Computed values

We ran PBEsol on C4TaTi2V [C2/m] (-1.5% equibiaxial strain in (001)) and found that its mean atomic volume is 9.7 A^3/atom.

We ran PBEsol on InSb6Sc2Y3 [P3m1] and found that its mean atomic volume is 27.1 A^3/atom.

When PbSb2Si [R3m] is calculated with PBE+D3(BJ), the mean atomic volume is 34.4 A^3/atom.

When GeTa [F-43m] is calculated with PBE, the mean atomic volume is 25.0 A^3/atom.

When Ta2Nb3N5 [P-6m2] (-0.75% biaxial strain in the (0001) plane) is calculated with PBE, the mean atomic volume is 10.8 A^3/atom.

We ran PBEsol on Pt2Mo-type Ni2V (-1% equibiaxial strain in (100)) and found that its mean atomic volume is 10.9 A^3/atom. As measured, unstrained Ni2V (Immm) has a volume of 11.57 Å³/atom (diffraction).

When Ir2O8RuW [Cmmm] (-0.5% equibiaxial strain in (010)) is calculated with PET-OMat-S (machine-learned potential), the mean atomic volume is 11.1 A^3/atom.

We ran LDA on ScVZn2 [P4/mmm] (ferromagnetic order) (remark: doubtful: it relaxed to a cell whose proportions differ from the given one's by over 8%) and found that its mean atomic volume is 14.8 A^3/atom.

We ran PET-OMat-S (machine-learned potential) on Cd4SSe2Te [P3m1] (+0.75% equibiaxial strain in (0001)) and found that its mean atomic volume is 30.7 A^3/atom.

When cubic I3PbRb is calculated with LDA, the mean atomic volume is 45.9 A^3/atom.

We ran PET-OMat-S (machine-learned potential) on Ge3Ni6Si3Zr [P-6m2] and found that its mean atomic volume is 13.0 A^3/atom.

When C2In2Sc3Sr3 [P-4m2] is calculated with PET-OMat-S (machine-learned potential), the mean atomic volume is 24.8 A^3/atom.

We ran r2SCAN on B2Fe [Pnma] (+1% equibiaxial strain in (010)) and found that its mean atomic volume is 7.2 A^3/atom. Experiment gives unstrained B2Fe (P6/mmm) a volume of 8.12 Å³/atom (diffraction).

We ran PBEsol on Fe2Ni3Pt3 [P-4m2] (-1% equibiaxial strain in (001)) and found that its mean atomic volume is 12.5 A^3/atom.

We ran PBEsol on Mo5W2 [C2/m] (under 7.5 GPa pressure) and found that its mean atomic volume is 15.1 A^3/atom.

We ran PET-OMat-S (machine-learned potential) on SrCaHfZrO6 [F-43m] and found that its mean atomic volume is 14.2 A^3/atom.